Simulation summary

crystal; symmetry; case; functional; remark; result; observed
ZrGe2SiTe8; C2/m, no. 12; -; DFT-r2SCAN; doubtful: it includes the strain energy of another functional's geometry; heat of formation -0.07 eV/atom; -
YAlO3; R-3c, no. 167; -; PET-OMat-S (machine-learned potential); -; average volume per atom 10.4 Å3/atom; YAlO3 (P63/mmc): volume 12.34 Å³/atom (diffraction)
MgY2O4; I4/mmm, no. 139; P = 4 GPa; HSE06@PBE; -; theoretical lowest direct bandgap 4.959 eV; -
MoN; P63/mmc; +1.6% uniaxial strain along [0001]; DFT-PBEsol; doubtful: the average over energy may be far from the value at the Fermi level itself, and can even change the other way; DOS near EF (about ±0.2 eV) 0.386 states/eV per atom; -